formula	space group	case	theory	remark	calculated minimum direct band gap [eV]	experiment
MgZnO₂	P3m1	shear strain of +3% between the [11̄00] and [112̄0] directions	DFT-PBE	-	1.684	MgZnO2 (alloy, P63mc): band gap 4.5 eV (film)
Au₂ClBr	P3m1	-	DFT-HSE06	-	0.998	-
2H-WTe₂	-	-	DFT (LDA)	-	1.089	-
MoSSe	P-6m2	-0.8% biaxial strain in the (0001) plane	GFN1-xTB (tight binding)	doubtful: it relaxed to a cell whose proportions differ from the given one's by over 8%	0.646	-
RbGaO2	Fd-3m	-2% biaxial strain in the (001) plane	DFT-PBEsol	-	2.547	-
HfZrBr₄Cl₄	P2	-	DFT (LDA)	-	2.827	-
matlockite-type BaFI	P4/nmm	+1.6% uniaxial strain along [100], other dimensions held	PBE+D3	-	3.930	-
Al2InGaO6	P-3m1	+1.6% biaxial strain in the (0001) plane	DFT-PBEsol	-	2.355	-